Computed values

Crystal; Space group; Theory; Remark; Formation energy [eV/atom]; experiment
AuAg3Se2; No. 155; PET-MAD-S 1.6 (machine-learned potential); -; -0.1; AuAg3Se2 (I4132): formation enthalpy = -77 kJ/mol (at 298 K, by galvanic cell measurements)
Ga5InSb6; No. 146; PET-OMAD-S (machine-learned potential); -; -0.1; -
MgNi2Nb; No. 123; DFT (LDA); -; -0.1; -
Mg5SeTe4; No. 119; r2SCAN+D3(BJ); -; -1.1; -
Hg7S2Se2Te3; No. 160; PBEsol+D3(BJ); doubtful: it includes the strain energy of another functional's geometry; -0.1; -
Nb2Ta2C3; No. 160; DFT (LDA); doubtful: it includes the strain energy of another functional's geometry; -0.6; -
LiCaSr; No. 129; DFT-HSE06; -; 0.0; -
YLi3As2; No. 164; DFT-HSE06; -; -1.2; -
CoTa2; No. 140; MACE-MPA-0 (machine-learned potential); -; -0.3; -
Al2AgCuS2Se2; No. 1; DFT-PBEsol; -; -0.7; -
Rh6Li3SiGe2; No. 71; DFT-PBEsol; -; -0.7; -
RhNaCs2Cl6; No. 225; DFT-r2SCAN; -; -1.7; -